Calculated properties

In experiments on BeO (P63mc), the band gap is 10.6 eV.
Task: estimate the LDA result for BeO (P42/mnm).
Answer: calculated smallest direct gap 7.294 eV

Q: What does PBEsol give for cubic LiTiRuP (F-43m, no. 216)?
A: The calculated smallest direct gap is 1.683 eV.

When unstrained Ba3Lu4O9 (R3) is measured, the band gap is 5.64 eV (powder, diffuse reflectance).
Q: What does HISS+SOC give for Ba3Lu4O9 (R3) (+0.75% shear strain between [1-100] and [0001])?
A: The calculated smallest direct gap is 5.694 eV.

Task: estimate the LDA result for rhombohedral Ti2Pt2GePb (R3m, no. 160).
Answer: calculated smallest direct gap 1.087 eV

Task: estimate the PBEsol result for tetragonal Al5P2As3 (I-4m2, no. 119) (biaxially strained by +2% in the (110) plane).
Answer: calculated smallest direct gap 1.394 eV

When unstrained InSe (rhombohedral, R3m) is measured, the smallest direct gap is 1.35 eV.
Task: estimate the GW (G0W0@HSE06) result for γ-InSe (R3m, no. 160) (uniaxial strain ∥ [1-100]: -2%).
Answer: calculated smallest direct gap 1.721 eV

Q: What does HSE06 give for monoclinic Ga2SSe2 (Cc, no. 9)?
A: The calculated smallest direct gap is 2.621 eV.

Task: estimate the M06-2X result for rhombohedral CaPdH2 (R-3m, no. 166).
Answer: calculated smallest direct gap 3.578 eV